DFT results

InGaN2 (space group Pmn21) was studied in DFT-r2SCAN, where its crystal density equals 6.615 g/cc, its nearest-neighbor distance averaged over all atoms equals 1.993 Å, its a equals 3.339 Å, its b lattice parameter equals 6.762 Å, its length of lattice vector c equals 4.726 Å and its N-site bond length averaged over the 4 nearest neighbours equals 2.059 Å. B4N3Sb (space group P-6m2) was studied in PBE+D3(BJ), where its crystal density equals 3.427 g/cc, its nearest-neighbor distance averaged over all atoms equals 1.722 Å, its a equals 2.983 Å, its length of lattice vector c equals 13.02 Å and its Sb-site bond length averaged over the 3 nearest neighbours equals 1.722 Å. Within DFT-PBE, PbGe (space group F$\bar{4}$3m) is found to have a crystal density of 6.947 g/cc, a nearest-neighbor distance averaged over all atoms of 2.790 Å, an a of 6.444 Å and a Pb-site bond length averaged over the 4 nearest neighbours of 2.790 Å. NiAs-type BiRh was studied in DFT-PBE, where its crystal density equals 11.98 g/cc, its nearest-neighbor distance averaged over all atoms equals 2.804 Å, its a equals 4.177 Å, its length of lattice vector c equals 5.721 Å and its Rh-site bond length averaged over the 8 nearest neighbours equals 2.818 Å. In experiments on BiRh (P63/mmc), the density is 12.5 g/cm³ (X-ray) and a = 4.075, c = 5.669 Å (NiAs type). PbGe2SiO8 (space group P2) was studied in DFT-PBE, where its crystal density equals 6.877 g/cc, its nearest-neighbor distance averaged over all atoms equals 1.854 Å, its a equals 4.535 Å, its b lattice parameter equals 5.501 Å, its length of lattice vector c equals 4.932 Å and its β angle of the conventional unit cell equals 93.63 deg. SnMoS$_{4}$ (space group Cmmm) was studied in DFT-PBEsol, where its crystal density equals 4.565 g/cc, its nearest-neighbor distance averaged over all atoms equals 2.404 Å, its a equals 7.975 Å, its b lattice parameter equals 8.067 Å, its length of lattice vector c equals 3.878 Å and its Mo-site bond length averaged over the 6 nearest neighbours equals 2.386 Å. Ir2Ni2SiGe (space group P3m1) was studied in DFT-PBE, where its crystal density equals 12.77 g/cc, its nearest-neighbor distance averaged over all atoms equals 2.435 Å, its a equals 4.129 Å, its length of lattice vector c equals 5.308 Å and its avg. 1NN shell distance (Ir site) equals 2.696 Å. Mn$_{2}$OSe (space group R$\bar{3}$m) was studied in DFT-PBEsol, where its crystal density equals 6.423 g/cc, its nearest-neighbor distance averaged over all atoms equals 2.287 Å, its a equals 3.301 Å, its length of lattice vector c equals 16.84 Å and its Mn-site bond length averaged over the 3 nearest neighbours equals 2.193 Å. Tl$_{2}$CO (space group P3m1) was studied in DFT-PBEsol, where its crystal density equals 9.947 g/cc, its nearest-neighbor distance averaged over all atoms equals 2.263 Å, its a equals 3.773 Å, its length of lattice vector c equals 5.914 Å and its Tl-site bond length averaged over the 4 nearest neighbours equals 2.287 Å. Within DFT-PBEsol, ZnHg$_{2}$S$_{3}$ (space group I$\bar{4}$m2) is found to have a crystal density of 6.700 g/cc, a nearest-neighbor distance averaged over all atoms of 2.443 Å, an a of 4.010 Å, a length of lattice vector c of 17.35 Å and a S-site bond length averaged over the 4 nearest neighbours of 2.475 Å. cubic Na$_{3}$SbSe$_{4}$ was studied in DFT-r2SCAN, where its crystal density equals 3.996 g/cc, its nearest-neighbor distance averaged over all atoms equals 2.712 Å, its a equals 7.495 Å and its avg. 1NN shell distance (Se site) equals 2.493 Å. When it is measured, a = 7.501 Å (diffraction). Within DFT-PBEsol, Ta$_{2}$BaLi$_{2}$O$_{7}$ (space group I4/mmm) is found to have a crystal density of 7.210 g/cc, a nearest-neighbor distance averaged over all atoms of 2.045 Å, an a of 3.981 Å, a length of lattice vector c of 18.16 Å and a Ba-site bond length averaged over the 12 nearest neighbours of 2.812 Å.